1. strontium titanium lead oxide (Sr₂TiPbO₆) (P4/mmm, #123): DFT (PBE) (remark: without LO-TO splitting) highest Γ-point phonon frequency 727 1/cm
2. beta-quartz O₂Si, biaxial ε∥ = -3%, (10-10) plane: non-SCC DFTB (tight binding) (remark: without LO-TO splitting) highest Γ-point phonon frequency 1261 1/cm; vs experiment: unstrained O2Si (rutile (stishovite), P42/mnm): highest zone-centre phonon = 967 cm⁻¹ (Raman scattering)
3. F₆GeKNa (F-43m, #216), biaxial ε∥ = -1%, (001) plane: DFT (PBEsol) (remark: without LO-TO splitting) highest Γ-point phonon frequency 602 1/cm
4. GeSi₅ (P3m1, #156): PET-MAD-S 1.6 (machine-learned potential) (remark: without LO-TO splitting) highest Γ-point phonon frequency 502 1/cm
5. LuAl2N3 (Immm): MACE-MPA-0 (machine-learned potential) (remark: without LO-TO splitting) highest Γ-point phonon frequency 666 1/cm
6. Ti-Zn-Sn compound Ti₆ZnSn (P-6m2, #187): PET-OMAD-S (machine-learned potential) (remark: without LO-TO splitting) highest Γ-point phonon frequency 273 1/cm
7. scandium lanthanum aluminum oxide (Sc₂LaAlO₆) (R3, #146): r2SCAN meta-GGA (remark: without LO-TO splitting) highest Γ-point phonon frequency 694 1/cm
8. Ga2PSb (P-4m2): DFT (PBEsol) (remark: without LO-TO splitting) highest Γ-point phonon frequency 321 1/cm
9. indium gallium sulfide (InGaS₃) (R3c, #161), +3% equibiaxial strain in (0001), other strain components zero: SevenNet-l3i5+D3(BJ) (machine-learned potential) (remark: without LO-TO splitting) highest Γ-point phonon frequency 323 1/cm
10. t-O₂Zr, biaxial ε∥ = -1%, (110) plane: DFT (PBEsol) (remark: without LO-TO splitting) highest Γ-point phonon frequency 658 1/cm; vs experiment: unstrained O2Zr (tetragonal, P42/nmc): highest zone-centre phonon = 648 cm⁻¹ (powder, Raman spectroscopy)
11. MgPdO2 (R-3m): MACE-MPA-0 (machine-learned potential) (remark: without LO-TO splitting) highest Γ-point phonon frequency 420 1/cm
12. lead hafnium titanium oxide (Pb₃HfTi₂O₉) (P4mm, #99): DFT (PBE) (remark: without LO-TO splitting) highest Γ-point phonon frequency 848 1/cm
13. Br₂Cl₃Cu₅ (Immm, #71): GFN1-xTB (tight binding) (remark: without LO-TO splitting) highest Γ-point phonon frequency 225 1/cm
14. BrCl₃Li₄ (P4/mmm, #123): SevenNet-0 (machine-learned potential) (remark: without LO-TO splitting) highest Γ-point phonon frequency 333 1/cm
15. AlP₂Sb (R3m, #160): PET-OMat-S (machine-learned potential) (remark: without LO-TO splitting) highest Γ-point phonon frequency 464 1/cm
16. tungsten molybdenum sulfide (WMoS₄) (P-6m2, #187): PBE+D3(BJ) (remark: without LO-TO splitting) highest Γ-point phonon frequency 467 1/cm